At the PBEsol level, Na2ScTiSe4 in P2/m, #10 (remark: doubtful) shows an average DOS within approximately ±0.2 eV of the Fermi level of 0.454 states/eV per atom.

According to optPBE-vdW, Zr2VS4Se2 in P3m1, #156 has an average DOS within approximately ±0.2 eV of the Fermi level of 0.346 states/eV per atom, a spin polarization around the Fermi energy of -6.97 % and a largest single-site spin moment (m_max) of 1.007 Bohr magnetons.

At the LDA level, HfTiGe in P-62m, #189 shows an average DOS within approximately ±0.2 eV of the Fermi level of 0.544 states/eV per atom.

At the OFR2 level, Ti3PO2 in P-3m1, #164 shows an average DOS within approximately ±0.2 eV of the Fermi level of 0.724 states/eV per atom.

According to r2SCAN, AuNi2In2 in I4mm, #107 has an average DOS within approximately ±0.2 eV of the Fermi level of 0.849 states/eV per atom.

According to PBEsol, MgCo2BiO6 in R3, #146 (at 8 GPa) has an average DOS within approximately ±0.2 eV of the Fermi level of 0.384 states/eV per atom.

At the HSE06 level, Ca3LaSe4 in Cmmm, #65 (on the lattice of Sr3LaSe4) shows an average DOS within approximately ±0.2 eV of the Fermi level of 0.260 states/eV per atom.

At the HSE06 level, YTi2As3 in I4/mmm, #139 shows an average DOS within approximately ±0.2 eV of the Fermi level of 0.510 states/eV per atom.

According to vdW-DF, W2CoAg in Pmm2, #25 (at 2 GPa) has an average DOS within approximately ±0.2 eV of the Fermi level of 0.827 states/eV per atom and a mean Fermi speed of 3.295 10⁵ m/s.

According to r²SCAN+SOC, Ti3TaTl2C2 in P3m1, #156 (at 6 GPa) has an average DOS within approximately ±0.2 eV of the Fermi level of 0.318 states/eV per atom.

According to PBEsol, Cs2Cd2SbBi in P4mm, #99 has an average DOS within approximately ±0.2 eV of the Fermi level of 0.109 states/eV per atom.

At the PBEsol level, BaNbAs2 in R-3m shows an average DOS within approximately ±0.2 eV of the Fermi level of 0.646 states/eV per atom, a mean Fermi speed of 3.480 10⁵ m/s, a polycrystalline shear modulus in the Voigt-Reuss-Hill approximation of 42.81 GPa, a VRH-averaged elastic modulus E of 108.9 GPa, an elastic stiffness c11 of 124.4 GPa and an elastic stiffness c12 of 38.05 GPa.

At the LDA level, Hf2TiSe6 in C2/m, #12 (+0.5% uniaxial strain along [010]) shows an average DOS within approximately ±0.2 eV of the Fermi level of 0.115 states/eV per atom.

According to r2SCAN, Co3Ag4Cu in P2/m has an average DOS within approximately ±0.2 eV of the Fermi level of 0.525 states/eV per atom, a spin polarization around the Fermi energy of -47.29 % and a largest single-site spin moment (m_max) of 2.022 Bohr magnetons.

According to PBEsol, Ti4InPbN2 in P-6m2 has an average DOS within approximately ±0.2 eV of the Fermi level of 0.624 states/eV per atom.

At the rSCAN level, orthorhombic WP2 (+2.25% shear strain between [001] and [100]) shows an average DOS within approximately ±0.2 eV of the Fermi level of 0.167 states/eV per atom.

At the vdW-DF2 level, HfNi2Si2 in I4/mmm, #139 (+1.5% uniaxial strain along [100]) shows an average DOS within approximately ±0.2 eV of the Fermi level of 0.523 states/eV per atom, an E_strain of 1.347 meV/atom and a σ (uniaxial, tension positive) of 2.124 GPa.

According to OFR2, W3Sn in Pm-3n, #223 has an average DOS within approximately ±0.2 eV of the Fermi level of 0.500 states/eV per atom.

According to mBEEF, HgGeBi2 in I-42d, #122 (-1.6% uniaxial strain along [110]) has an average DOS within approximately ±0.2 eV of the Fermi level of 0.177 states/eV per atom.

At the WC level, V4CoNi4 in I4/mmm, #139 shows an average DOS within approximately ±0.2 eV of the Fermi level of 1.377 states/eV per atom.

At the r²SCAN+rVV10 level, In4BN4As in R3m, #160 shows an average DOS within approximately ±0.2 eV of the Fermi level of 0.155 states/eV per atom.

As measured, Ni (Fm-3m) has an ordered moment of 0.62 μB (for Ni, neutron scattering). At the LDA level, Ni in R-3m, #166 shows an average DOS within approximately ±0.2 eV of the Fermi level of 1.822 states/eV per atom, a mean Fermi speed of 2.116 10⁵ m/s, a spin polarization around the Fermi energy of -80.24 % and a largest single-site spin moment (m_max) of 0.631 Bohr magnetons.

At the MS-B86bl level, ordered Ta0.5Nb0.5N in P-3m1, #164 (-0.75% biaxial strain in the (11-20) plane) shows an average DOS within approximately ±0.2 eV of the Fermi level of 0.257 states/eV per atom, a mean Fermi speed of 4.528 10⁵ m/s, an E_strain of 2.594 meV/atom and a half-trace of the in-plane stress tensor (compression negative) of -4.647 GPa.

At the r2SCAN level, CaRhCl6 in R-3, #148 (+1.12% shear strain between [0001] and [11-20]) shows an average DOS within approximately ±0.2 eV of the Fermi level of 0.804 states/eV per atom, an E_strain of 0.181 meV/atom and a shear stress of 0.220 GPa.

According to rSCAN, Mg4Pd3In in P4/mmm, #123 (+2.4% uniaxial strain along [001]) has an average DOS within approximately ±0.2 eV of the Fermi level of 0.311 states/eV per atom.

At the r2SCAN level, CaAuGa6 in P4/mmm, #123 (at 10 GPa) shows an average DOS within approximately ±0.2 eV of the Fermi level of 0.203 states/eV per atom.

According to vdW-DF2, RbGeO in I4/mmm, #139 has an average DOS within approximately ±0.2 eV of the Fermi level of 0.193 states/eV per atom.

According to r2SCAN, U2W in I4/mmm, #139 has an average DOS within approximately ±0.2 eV of the Fermi level of 2.111 states/eV per atom and a mean Fermi speed of 2.352 10⁵ m/s.

According to r²SCAN+rVV10, Sr2RhPt3Si4 in P-4m2, #115 has an average DOS within approximately ±0.2 eV of the Fermi level of 0.443 states/eV per atom.

At the WC level, Mn2Fe3Al4 in P-3m1, #164 (at 8 GPa) shows an average DOS within approximately ±0.2 eV of the Fermi level of 0.828 states/eV per atom, a spin polarization around the Fermi energy of -24.76 % and a largest single-site spin moment (m_max) of 1.579 Bohr magnetons.

According to r2SCAN, TaNb2W3Al2 in C2 has an average DOS within approximately ±0.2 eV of the Fermi level of 0.948 states/eV per atom.

According to PBEsol, Mn7Ru in Im-3m, #229 has an average DOS within approximately ±0.2 eV of the Fermi level of 1.569 states/eV per atom, a spin polarization around the Fermi energy of 77.70 %, a polycrystalline shear modulus in the Voigt-Reuss-Hill approximation of 61.80 GPa, a VRH-averaged elastic modulus E of 166.7 GPa, an elastic stiffness c11 of 205.9 GPa and an elastic stiffness c12 of 172.8 GPa.